Calculated properties

formula, space group, case, method, result, measured
MgZnSeS, P1, +1.2% biaxial strain in the (001) plane, B3LYP, computed lowest direct bandgap 3.257 eV, -
SiC, P3m1, "+3% biaxial strain in the (11-20) plane, other dimensions held", HSEsol, computed lowest direct bandgap 3.642 eV; elastic strain energy 33.82 meV/atom; avg. in-plane stress (+ = tension) 16.73 GPa, "unstrained SiC (cubic, F-43m): smallest direct gap 6.0 eV (300 K)"
MgCd4SeTe4, Imm2, -, r2SCAN meta-GGA, computed lowest direct bandgap 1.316 eV, -
NaLiAu2F8, C2/m, "+3.6% biaxial strain in the (001) plane, other dimensions held", GW (G₀W₀@r²SCAN), computed lowest direct bandgap 6.819 eV, -
Cs3RbLi2P2 (cesium rubidium lithium phosphide), Pm, under uniaxial strain of -1.5% in the [100] direction, DFT (PBEsol), computed lowest direct bandgap 1.028 eV, -
Na2CdGeS4, I-4, -, DD-RSH-CAM, computed lowest direct bandgap 4.351 eV, -
Cs2CaCd2S4, C2/m, "+2.4% uniaxial strain along [100], other dimensions held", HISS+SOC, computed lowest direct bandgap 3.432 eV, -
ordered Mg0.75Zn0.25O, P-6m2, "+1.5% (0001) biaxial strain, out-of-plane dimension fixed", DFT-LDA, computed lowest direct bandgap 2.840 eV, -
half-Heusler TaPtGa, -, under uniaxial strain of -2% in the [110] direction, HSE06 hybrid DFT, computed lowest direct bandgap 1.372 eV, -
ordered AlP0.5Sb0.5, Pmc21, under an applied pressure of 4 GPa, DD-RSH-CAM, computed lowest direct bandgap 1.374 eV, -
Ba2CN2Br2, C2/m, (001) plane strained biaxially by -1.5%, DD-RSH-CAM+SOC, computed lowest direct bandgap 6.687 eV, -
4H-gallium monoselenide, -, under uniaxial strain of +2% in the [1-100] direction, vdW-DF-cx, computed lowest direct bandgap 0.717 eV, "GaSe (P63mc): band gap 3.5 eV (film, 1 layer, 77 K, scanning tunnelling spectroscopy)"
LiH2N, Cm, -, HSE06 hybrid DFT, computed lowest direct bandgap 4.183 eV, -
Sn3PO4F3, R3, -, DFT-LDA, computed lowest direct bandgap 3.834 eV, "band gap 4.31 eV (powder, 295 K, diffuse reflectance)"
BaMgSF2, P4mm, -, mTASK, computed lowest direct bandgap 5.269 eV, -
Ga2SeSTe, Cc, -, HISS, computed lowest direct bandgap 3.237 eV, -
Ag2ZnSiS3Se, Cm, on the lattice of Ag2CdSiS3Se, DFT (PBEsol), computed lowest direct bandgap 0.640 eV, -
Ba4CaSe5, I4/mmm, -, HSE06 hybrid DFT, computed lowest direct bandgap 2.766 eV, -
Bi2As2STe5, R3m, in the Bi2Sb2STe5 lattice, HISS, computed lowest direct bandgap 0.886 eV, -
Ag4S3O3, P1, (100) plane strained biaxially by +1%, LAK, computed lowest direct bandgap 0.366 eV, -
LaAuS2, P21/m, "+3.6% uniaxial strain along [100], other dimensions held", HSE06 hybrid DFT, computed lowest direct bandgap 2.352 eV, -
Ba6Se3TeS2, C2/m, (001) plane strained biaxially by -3%, B3LYP, computed lowest direct bandgap 2.970 eV, -
Ca3ZnO4 (calcium zinc oxide), Cmmm, under uniaxial strain of -1.6% in the [001] direction, optB88-vdW, computed lowest direct bandgap 3.043 eV, -
Al8NP7, P-4m2, at 1.5 GPa, HSE06 hybrid DFT, computed lowest direct bandgap 1.690 eV, -
HgCd4SSe4, R3m, -, r²SCAN+rVV10, computed lowest direct bandgap 0.464 eV, -
AuNCO, Cmcm, in the AgNCO lattice, GW (G₀W₀@PBE), computed lowest direct bandgap 1.835 eV, -
CsRbZnSe (cesium rubidium zinc selenide), F-43m, in the CsRbZnTe lattice, DFT (PBEsol), computed lowest direct bandgap 1.855 eV, -
Hf2SnGeO8, Cmmm, -, HSE06 hybrid DFT, computed lowest direct bandgap 3.745 eV, -
cadmium hafnate, R-3, -, HSE06 hybrid DFT, computed lowest direct bandgap 4.721 eV, -
luzonite-type Ga0.75Al0.25As, -, -, r2SCAN meta-GGA, computed lowest direct bandgap 1.290 eV, "Ga0.75Al0.25As (alloy, F-43m): band gap 1.81 eV (film, 300 K, direct, reflectivity)"
Zr2N2Se, P63/mmc, +0.5% biaxial strain in the (0001) plane, HISS, computed lowest direct bandgap 2.918 eV; elastic strain energy 0.835 meV/atom; avg. in-plane stress (+ = tension) 1.760 GPa, -
GaAl2As3 (gallium aluminum arsenide), I-4m2, -, r2SCAN meta-GGA, computed lowest direct bandgap 1.745 eV, -